Relaxed structures from a DFT study of interstitial P in MgO (Fm-3m)

They can include metastable forms, forms that only their symmetry keeps from distorting, and reference structures, such as a clean host or a free molecule. Many lattices were held, and may come from another functional.

A supercell with the defect (32 Mg, 32 O and 1 P atoms, charge -1), relaxed in r2SCAN:
65
Lattice="0 8.3859 0 -8.3859 0 0 0 0 8.3859" pbc="T T T"
Mg -0.237 0.038 0.038
O -0.068 2.166 0.002
Mg -0.05 4.204 0
Mg -6.253 6.054 0.039
O -4.125 6.223 0.002
Mg -2.087 6.241 0
O -5.483 0.808 0.807
Mg -4.287 2.004 2.004
O -2.106 2.093 2.093
Mg -0.017 2.123 2.123
O -4.198 4.185 2.093
Mg -2.113 4.178 2.099
O -0.034 4.216 2.104
Mg -4.168 6.274 2.123
O -2.075 6.257 2.104
Mg -0.012 6.279 2.086
O -0.068 0.003 2.166
Mg -6.305 4.199 2.161
O -6.289 6.223 2.166
Mg -2.092 8.372 2.161
O -6.424 2.272 2.272
Mg -6.357 8.32 2.251
O -4.019 8.253 2.272
Mg -0.05 0.001 4.203
O -4.198 2.093 4.185
Mg -2.113 2.1 4.177
O -0.034 2.104 4.216
Mg -6.305 2.162 4.199
O -6.298 4.217 4.217
Mg -4.192 4.178 4.178
O -2.103 4.189 4.188
Mg -0.017 4.195 4.195
Mg -6.291 6.241 4.203
O -4.187 6.257 4.216
Mg -2.096 6.275 4.195
O -0.008 6.283 4.192
O -6.3 8.377 4.166
Mg -4.13 8.372 4.199
O -2.074 8.379 4.217
Mg -6.253 0.038 6.054
O -4.125 0.003 6.223
Mg -2.087 0.001 6.241
O -6.289 2.166 6.223
Mg -6.291 4.204 6.241
O -6.303 6.227 6.226
O -0.065 8.375 6.226
Mg -4.168 2.123 6.274
O -2.075 2.104 6.257
Mg -0.012 2.087 6.279
O -4.187 4.217 6.257
Mg -2.096 4.195 6.274
O -0.008 4.192 6.283
Mg -8.38 6.298 6.297
Mg -4.205 6.279 6.279
O -2.099 6.283 6.282
Mg -6.357 2.251 8.319
O -4.019 2.272 8.252
P -6.425 8.252 8.252
Mg -4.04 8.32 8.319
Mg -2.092 2.162 8.372
O -6.299 4.166 8.377
Mg -4.13 4.199 8.372
O -2.074 4.217 8.379
O -0.065 6.227 8.375
O -2.125 8.378 8.377

A supercell with the defect (108 Mg, 108 O and 1 P atoms, charge -1), relaxed in r2SCAN:
217
Lattice="0 12.5789 0 -12.5789 0 0 0 0 12.5789" pbc="T T T"
Mg -4.206 -0.001 -0.001
O -2.186 0.006 0.006
Mg -0.265 0.045 0.046
Mg -2.138 2.145 0.003
O -0.086 2.183 0.009
Mg -4.194 4.216 -0.001
Mg -0.04 4.229 0.006
Mg -2.114 6.292 0
O -10.477 8.297 0.006
Mg -8.338 8.344 0.003
Mg -4.191 8.369 0
O -2.123 8.36 -0.001
Mg -10.438 10.218 0.045
O -8.3 10.397 0.008
Mg -6.254 10.442 0.006
O -9.684 0.799 0.799
Mg -8.476 2.006 2.006
Mg -2.138 0.003 2.145
O -6.276 2.094 2.094
Mg -4.203 2.106 2.106
O -2.121 2.109 2.109
Mg -0.015 2.129 2.13
Mg -10.496 4.233 2.139
O -8.389 4.207 2.094
Mg -6.304 4.179 2.092
O -4.195 4.2 2.104
Mg -2.111 4.207 2.109
O -0.044 4.242 2.11
O -10.487 6.29 2.112
Mg -8.377 6.28 2.106
O -6.283 6.288 2.103
Mg -4.197 6.286 2.103
O -2.111 6.297 2.105
Mg -0.017 6.294 2.109
Mg -10.481 8.344 2.145
O -8.375 8.362 2.108
Mg -6.276 8.372 2.108
O -4.186 8.372 2.104
Mg -2.103 8.38 2.104
O -0.009 8.37 2.105
O -6.241 10.439 2.11
Mg -8.353 10.468 2.13
Mg -4.189 10.466 2.108
O -2.113 10.474 2.105
Mg -0.004 10.479 2.08
Mg -6.25 12.566 2.139
O -4.193 12.575 2.112
O -0.086 0.009 2.183
O -10.475 10.397 2.183
O -10.61 2.288 2.289
Mg -10.54 12.522 2.281
O -8.194 12.452 2.289
Mg -4.194 -0.001 4.216
Mg -0.04 0.007 4.229
Mg -10.496 2.139 4.233
O -8.389 2.094 4.207
Mg -6.304 2.093 4.178
O -4.195 2.104 4.2
Mg -2.111 2.109 4.207
O -0.044 2.11 4.242
O -10.489 4.246 4.246
Mg -8.39 4.178 4.178
O -6.29 4.193 4.193
Mg -4.201 4.194 4.194
O -2.11 4.204 4.204
Mg -0.009 4.203 4.203
Mg -10.484 6.289 4.216
O -8.379 6.288 4.199
Mg -6.289 6.282 4.194
O -4.195 6.288 4.199
Mg -2.104 6.29 4.199
O -0.013 6.297 4.205
O -10.485 8.357 4.221
Mg -8.374 8.372 4.207
O -6.279 8.373 4.203
Mg -4.193 8.38 4.198
O -2.102 8.381 4.2
Mg -0.01 8.383 4.2
Mg -10.477 10.442 4.229
O -8.373 10.439 4.242
Mg -6.28 10.473 4.203
O -4.186 10.47 4.205
Mg -2.1 10.474 4.2
O -0.011 10.472 4.207
O -10.497 12.565 4.248
Mg -8.344 12.566 4.233
O -6.237 12.572 4.246
O -2.125 12.577 4.221
Mg -10.484 -0.001 6.277
Mg -6.267 -0.001 6.289
Mg -2.114 0 6.292
O -10.487 2.112 6.29
Mg -8.377 2.106 6.28
O -6.283 2.104 6.288
Mg -4.197 2.103 6.286
O -2.111 2.105 6.297
Mg -0.017 2.109 6.294
Mg -10.484 4.216 6.289
O -8.379 4.2 6.288
Mg -6.289 4.194 6.282
O -4.195 4.199 6.288
Mg -2.104 4.199 6.29
O -0.013 4.205 6.297
O -10.485 6.296 6.296
Mg -8.38 6.286 6.286
O -6.284 6.288 6.288
Mg -4.195 6.289 6.288
O -2.103 6.292 6.292
Mg -0.008 6.292 6.292
Mg -10.483 8.369 6.292
O -8.378 8.372 6.296
Mg -6.284 8.379 6.29
O -4.191 8.38 6.292
Mg -2.101 8.383 6.291
O -0.009 8.38 6.291
O -10.485 10.465 6.292
Mg -8.374 10.466 6.294
O -6.278 10.47 6.297
Mg -4.191 10.475 6.292
O -2.103 10.474 6.291
Mg -0.01 10.473 6.288
O -8.37 12.575 6.29
O -4.187 12.577 6.296
O -0.018 12.577 6.292
O -10.477 0.006 8.297
Mg -8.338 0.003 8.344
Mg -10.48 2.145 8.344
Mg -4.191 0 8.369
O -2.123 -0.001 8.359
O -8.374 2.109 8.362
Mg -6.276 2.109 8.372
O -4.186 2.105 8.372
Mg -2.103 2.104 8.38
O -0.009 2.105 8.369
O -10.485 4.221 8.357
Mg -8.374 4.207 8.372
O -6.279 4.204 8.373
Mg -4.193 4.199 8.379
O -2.102 4.2 8.381
Mg -0.009 4.2 8.383
Mg -10.483 6.292 8.369
O -8.378 6.297 8.372
Mg -6.284 6.29 8.379
O -4.191 6.292 8.38
Mg -2.1 6.291 8.382
O -0.009 6.291 8.38
O -10.484 8.359 8.359
Mg -8.379 8.38 8.379
O -6.283 8.381 8.381
Mg -4.192 8.383 8.382
O -2.102 8.382 8.381
Mg -0.008 8.383 8.383
Mg -10.488 10.444 8.353
O -8.377 10.474 8.369
Mg -6.283 10.474 8.382
O -4.192 10.474 8.38
Mg -2.1 10.475 8.383
O -0.011 10.472 8.364
O -6.262 12.577 8.357
Mg -0.038 12.574 8.354
Mg -10.437 0.045 10.218
O -8.3 0.009 10.397
Mg -6.254 0.006 10.442
O -6.241 2.11 10.439
O -10.474 2.183 10.397
Mg -10.477 4.229 10.442
O -8.373 4.242 10.439
Mg -10.488 8.353 10.444
O -10.491 10.388 10.387
Mg -2.129 12.574 10.444
O -0.095 12.57 10.388
Mg -8.353 2.129 10.468
Mg -4.189 2.109 10.466
O -2.113 2.105 10.474
Mg -0.003 2.08 10.479
Mg -6.28 4.203 10.473
O -4.185 4.205 10.47
Mg -2.1 4.2 10.474
O -0.011 4.207 10.472
O -10.485 6.292 10.465
Mg -8.374 6.294 10.466
O -6.277 6.297 10.47
Mg -4.191 6.292 10.475
O -2.103 6.291 10.474
Mg -0.01 6.288 10.473
O -8.378 8.369 10.474
Mg -6.283 8.383 10.473
O -4.192 8.38 10.474
Mg -2.1 8.383 10.475
O -0.011 8.365 10.472
Mg -12.57 10.492 10.492
Mg -8.402 10.479 10.479
O -6.275 10.472 10.472
Mg -4.194 10.473 10.472
O -2.118 10.472 10.472
O -4.191 12.577 10.465
P -10.63 12.432 12.432
Mg -10.54 2.281 12.522
O -8.194 2.289 12.452
Mg -8.202 12.522 12.522
Mg -6.25 2.139 12.565
O -4.193 2.112 12.575
O -10.497 4.247 12.565
Mg -8.344 4.233 12.565
O -6.237 4.246 12.572
O -2.125 4.221 12.577
Mg -10.484 6.277 12.578
O -8.371 6.29 12.574
Mg -6.267 6.289 12.577
O -4.187 6.296 12.577
O -0.018 6.292 12.576
O -6.262 8.357 12.577
Mg -0.038 8.353 12.574
Mg -2.129 10.444 12.574
O -0.095 10.388 12.57
O -4.191 10.465 12.576
O -6.235 12.565 12.565

A supercell with the defect (32 Mg, 32 O and 1 P atoms, charge -1), relaxed in HSE06 with r2SCAN's correction to the forces for the k-mesh:
65
Lattice="0 8.3936 0 -8.3936 0 0 0 0 8.3936" pbc="T T T"
Mg -0.243 0.04 0.04
O -0.067 2.168 0.004
Mg -0.052 4.206 0
Mg -6.257 6.054 0.041
O -4.129 6.229 0.004
Mg -2.091 6.245 0
O -5.501 0.799 0.797
Mg -4.291 2.007 2.007
O -2.106 2.096 2.096
Mg -0.013 2.127 2.127
O -4.2 4.19 2.096
Mg -2.114 4.183 2.103
O -0.033 4.22 2.107
Mg -4.17 6.283 2.127
O -2.077 6.264 2.107
Mg -0.011 6.286 2.087
O -0.067 0.004 2.167
Mg -6.309 4.201 2.164
O -6.293 6.229 2.167
Mg -2.096 8.382 2.164
O -6.425 2.272 2.273
Mg -6.361 8.328 2.253
O -4.026 8.266 2.271
Mg -0.052 0.001 4.205
O -4.2 2.096 4.19
Mg -2.114 2.103 4.182
O -0.033 2.107 4.22
Mg -6.309 2.164 4.202
O -6.303 4.219 4.219
Mg -4.194 4.183 4.182
O -2.103 4.194 4.193
Mg -0.016 4.2 4.2
Mg -6.296 6.245 4.206
O -4.19 6.264 4.22
Mg -2.097 6.281 4.2
O -0.008 6.289 4.195
O -6.304 8.386 4.167
Mg -4.132 8.382 4.201
O -2.078 8.388 4.219
Mg -6.257 0.04 6.054
O -4.129 0.004 6.229
Mg -2.091 0.001 6.244
O -6.293 2.168 6.229
Mg -6.296 4.206 6.244
O -6.308 6.23 6.229
O -0.068 8.383 6.229
Mg -4.17 2.127 6.283
O -2.076 2.107 6.264
Mg -0.011 2.087 6.285
O -4.19 4.22 6.264
Mg -2.097 4.2 6.281
O -0.008 4.196 6.289
Mg -8.386 6.304 6.304
Mg -4.21 6.286 6.286
O -2.101 6.289 6.289
Mg -6.363 2.254 8.327
O -4.025 2.272 8.266
P -6.439 8.251 8.251
Mg -4.044 8.329 8.328
Mg -2.095 2.164 8.382
O -6.304 4.168 8.386
Mg -4.132 4.202 8.382
O -2.077 4.219 8.387
O -0.067 6.229 8.383
O -2.129 8.387 8.386

A supercell with the defect (32 Mg, 32 O and 1 P atoms, charge -1), relaxed in PBEsol with r2SCAN's correction to the forces for the k-mesh:
65
Lattice="0 8.4158 0 -8.4158 0 0 0 0 8.4158" pbc="T T T"
Mg -0.243 0.041 0.04
O -0.068 2.173 0.003
Mg -0.052 4.217 0
Mg -6.273 6.071 0.04
O -4.141 6.246 0.003
Mg -2.096 6.262 0
O -5.508 0.806 0.807
Mg -4.3 2.014 2.014
O -2.113 2.101 2.101
Mg -0.014 2.131 2.131
O -4.212 4.201 2.101
Mg -2.12 4.194 2.108
O -0.033 4.232 2.111
Mg -4.183 6.3 2.13
O -2.082 6.281 2.111
Mg -0.011 6.303 2.092
O -0.068 0.004 2.172
Mg -6.326 4.212 2.168
O -6.31 6.246 2.172
Mg -2.101 8.403 2.168
O -6.443 2.277 2.277
Mg -6.379 8.349 2.258
O -4.037 8.287 2.277
Mg -0.051 0.001 4.217
O -4.212 2.101 4.2
Mg -2.12 2.108 4.194
O -0.033 2.112 4.231
Mg -6.326 2.168 4.212
O -6.319 4.231 4.23
Mg -4.206 4.194 4.194
O -2.109 4.205 4.204
Mg -0.015 4.211 4.211
Mg -6.313 6.262 4.217
O -4.202 6.281 4.231
Mg -2.103 6.298 4.211
O -0.007 6.307 4.207
O -6.321 8.408 4.178
Mg -4.145 8.403 4.212
O -2.083 8.41 4.23
Mg -6.274 0.04 6.07
O -4.141 0.004 6.245
O -6.31 2.172 6.245
O -6.324 6.249 6.248
O -0.065 8.406 6.248
Mg -2.096 0.001 6.262
Mg -4.183 2.131 6.299
O -2.082 2.112 6.281
Mg -0.01 2.092 6.303
Mg -6.313 4.217 6.262
O -4.202 4.232 6.281
Mg -2.103 4.211 6.298
O -0.007 4.207 6.306
Mg -8.407 6.323 6.322
Mg -4.221 6.303 6.303
O -2.106 6.307 6.306
Mg -6.379 2.258 8.349
O -4.037 2.277 8.286
P -6.457 8.273 8.272
Mg -4.056 8.35 8.349
Mg -2.102 2.168 8.403
O -6.321 4.178 8.408
Mg -4.145 4.212 8.403
O -2.083 4.23 8.41
O -0.065 6.248 8.405
O -2.136 8.408 8.408
